Computed values

manganese(III) fluoride (Cmmm, #65); r2SCAN+U; atomic volume: 15.1 Å^3/atom [measured: MnF3 (C2/c): volume 12.55 Å³/atom (diffraction)]
D0a NbNi3; r2SCAN meta-GGA; incompressibility: 231 GPa
thallium tetrafluoroborate (C2/c, #15); r2SCAN+rVV10; incompressibility: 29 GPa [measured: TlBF4 (Pnma): bulk modulus 16.8 GPa]
Y4SbO4Br (Cmmm, #65); HSE06 hybrid DFT; computed smallest direct gap: 2.03 eV
NaBaBi (P-62m, #189); DD-r2SCANH with spin-orbit coupling; computed E_g: 0.86 eV
KIn4S5 (C2/m, #12); r2SCAN meta-GGA; computed E_g: 0.93 eV
α-cerium trialuminide; DFT (PBE); atomic volume: 20.7 Å^3/atom
BaLa3Cr3TiO12 (Pmmm, #47); r2SCAN+U; atomic volume: 11.9 Å^3/atom
Sr2GaTaO6 (I4/m); HSE06 hybrid DFT; atomic volume: 12.2 Å^3/atom [measured: volume 12.27 Å³/atom (298 K, diffraction)]
Na2BaPt2 (P-3m1); DFT (PBE); net spin moment: 0.00 μB/atom
spodumene (LiAlSi2O6); DFT (PBE); incompressibility: 130 GPa [measured: bulk modulus 144 GPa (spodumene HT-C2/c)]
LiLuC (P4/nmm, #129); r2SCAN meta-GGA; net spin moment: 0.00 μB/atom
Ni2Mn3F10 (C2/m, #12); r2SCAN+U; atomic volume: 12.2 Å^3/atom
RbBaAlF6 (F-43m, #216); HSE06 hybrid DFT; computed E_g: 10.10 eV
ScTiSi2 (Pbcm, #57); r2SCAN meta-GGA; atomic volume: 16.4 Å^3/atom
Cd3(AsO4)2 (R-3m); r2SCAN meta-GGA; computed smallest direct gap: 1.75 eV
SmMnCoSiC (Cmc21, #36); PBEsol+DMFT at 600 K with a fixed double counting (remark: 4f levels left out); percentage of magnetic-ion-derived states at the poorer edge of the DMFT gap E_g, reported as 0 if E_g is zero or set by a wide band: 0.0 %
TaMo2Si6 (I4/mmm, #139); r2SCAN meta-GGA; enthalpy of formation: -0.43 eV per atom
FeCl2F (C2, #5); r2SCAN+U; atomic volume: 18.6 Å^3/atom
ZnFe2TcO6 (R3, #146); r2SCAN meta-GGA; enthalpy of formation: -1.63 eV per atom
TlTmTe2 (P63/mmc, #194); r2SCAN+rVV10; incompressibility: 37 GPa
BeUN2 (P4/mmm, #123); r2SCAN meta-GGA; net spin moment: 0.00 μB/atom
Mn2Co2N(101) (P4/mmm, #123); r2SCAN meta-GGA; E_surf: 2.08 J/m²
K3ThF7 (P4/mbm, #127); r2SCAN meta-GGA; ρ_calc: 3.92 g cm⁻³; formation energy ΔE_cp relative to the most competing phases: 187 meV per atom; cohesive energy (E_coh): 4.86 eV per atom
MgAl2C3 (P-3m1, #164); HSE06 hybrid DFT; atomic volume: 11.8 Å^3/atom
KCuWS4 (I-4); HSE06 hybrid DFT; computed E_g: 2.29 eV
LuTaO4 (P212121), no spin; r2SCAN meta-GGA; enthalpy of formation: -3.43 eV per atom
Y4Ag4O9 (R3m, #160); r2SCAN, from the elastic constants; longitudinal sound velocity v_l (polycrystalline average): 5.04 km/s; polycrystalline transverse sound velocity: 2.45 km/s; Debye temperature θ_D calculated from elastic constants: 319 K
NaCaVF5 (C2/m, #12); r2SCAN+U; maximum atomic magnetic moment μ_max: 2.23 Bohr magnetons; magnetisation μ_0M: 0.00 T; lowest energy among non-FM spin configurations, referenced to FM: -50.9 meV per magnetic atom
SrCa2Ga6 (P6/mmm, #191); r2SCAN meta-GGA; enthalpy of formation: -0.58 eV per atom
CoRuO4 (I41md, #109); r2SCAN+U; degree of spin polarisation of a current flowing in the best direction: 0.0 %; largest altermagnetic splitting between spin-up and spin-down bands: 0.00 eV; mean altermagnetic spin-splitting energy ⟨ΔE⟩: 0.000 eV; energy of the lowest non-altermagnetic order relative to the lowest altermagnetic order: -496.3 meV per magnetic atom
arsenopyrite-type RuSbTe (P21/c, #14); r2SCAN meta-GGA; atomic volume: 22.3 Å^3/atom